HSE06 gives BiSb5Te8 in Immm an atomic volume of 33.5 Å³/atom.
GAM predicts that MgZrZn2 (110) in Fm-3m (11.5 Å slab) (remark: doubtful: it includes the strain energy of another functional's geometry) has a surface energy per unit area of 1.40 J m-2.
r²SCAN+rVV10 predicts that Mn3Ir2Se8 in C2/m (remark: not the ground state; doubtful: it includes the strain energy of another functional's geometry) has a formation energy from the elements of -0.52 eV per atom.
optB88-vdW gives ordered In0.5Al0.5N (100) in Pna2_1 (8.6 Å slab) a conduction band minimum below the vacuum level of 4.50 eV.
HSE06 gives TiIr2In (110) in P4/mmm (4.2 Å slab) (remark: doubtful: it includes the strain energy of another functional's geometry) a surface energy per unit area of 2.07 J m-2.
In the lab, BiSeBr (Pnma) shows a smallest direct gap of 1.54 eV (film, room-temperature photoluminescence peak). HSE12 predicts that a two-dimensional crystal of BiSeBr (bismuth selenide bromide) in P6_3mc (4 ML) has a calculated smallest valence-to-conduction band gap at the same k-point of 1.558 eV.
r2SCAN gives Ta2WMo2S10 in Cm (remark: doubtful: it includes the strain energy of another functional's geometry) a formation energy from the elements of -1.06 eV per atom.
HISS predicts that MoSi3C4 (010) in Cm (4.6 Å slab) (remark: doubtful) has a calculated electronic band gap of 0.61 eV.
r2SCAN gives a Pd_Ca center in CaO (calcia) (sublattice concentration 1/16) a cell length a of 4.774 Å, a mean distance between the dopant and its 6 nearest neighbours of 2.389 Å and a lattice volume change on a per-atom basis of -1.268 %.
HISS+SOC predicts that a two-dimensional crystal of YHBrI in P-3m1 (thickness 1 layer) has an effective mass of electrons of 2.25 m₀.
r2SCAN gives a neutral S vacancy (next to 6 Sr) in RaSr2S3 in P-3m1 (24-atom cell) a net magnetic moment of the simulation cell (spin only) of 0.000 μ_B and a maximum spin magnetic moment on a single atom of 0.000 μ_B.
HSE06 gives NiCu2Al (11-20) in R3m (6.5 Å slab) (remark: doubtful: it includes the strain energy of another functional's geometry) a surface energy per unit area of 1.50 J m-2.
r2SCAN gives VWC2 in P4/mmm a density of electronic states g(E) within roughly 0.4 eV on either side of the Fermi level of 0.550 states/eV per atom.
OFR2 gives NbWSSe3 in Pmn2_1 a calculated electronic band gap of 0.00 eV.
PBEsol gives Gd substituting for La (site 2 of 2) in La3Y12Sc in P4/mmm (1 in 6) a cell length a of 4.987 Å, a unit-cell parameter c of 19.94 Å, a mean distance between the dopant and its 12 nearest neighbours of 3.528 Å and a lattice volume change on a per-atom basis of -0.501 %.
HSE06 predicts that a neutral V_Se center (site 2 of 2) in Na2Al2SSe3 in C2 (48-atom cell, chemical potentials of the pure elements) (remark: doubtful: it includes the strain energy of another functional's geometry) has a formation enthalpy of 3.13 eV.
DD-RSH-CAM gives Bi substituting for Mo (next to 5 S and 1 Te) in W2Mo2S7Te in Pm (1 in 4) (remark: doubtful) a net magnetic moment of the simulation cell (spin only) of 0.500 μ_B and a maximum spin magnetic moment on a single atom of 0.099 μ_B.
HSEsol predicts that a thin (010)-oriented layer of Sr4RhAg (slab thickness of about 14 Å, surface indexed in the ordered cell) has a calculated electronic band gap of 0.00 eV.
HISS gives Pt3Al in Pm-3m a density of electronic states g(E) within roughly 0.4 eV on either side of the Fermi level of 0.459 states/eV per atom.
vdW-DF-cx predicts that Zr6IrTe2 in P31m has a density of electronic states g(E) within roughly 0.4 eV on either side of the Fermi level of 0.725 states/eV per atom.
r²SCAN+SOC predicts that a neutral V_Se center (site 2 of 3) in Zn8S4Se3Te in P3m1 (48-atom cell, chemical potentials of the pure elements) (remark: doubtful: it includes the strain energy of another functional's geometry) has a formation enthalpy of 4.08 eV.
CAM-B3LYP predicts that ZrTiSi2Se2 in P4mm (remark: doubtful) has a calculated widest band gap in the vicinity of the Fermi level of 1.845 eV and a calculated E_gap (HOMO-LUMO) of 1.845 eV.
LDA gives KMoPO5Cl (100) in P4/nmm (9.7 Å slab) a conduction band minimum below the vacuum level of 4.86 eV.
LDA gives a Pb_Ga center in InGaAsSb in P-4m2 (12.5% Pb-doped) a calculated E_gap (HOMO-LUMO) of 0.000 eV.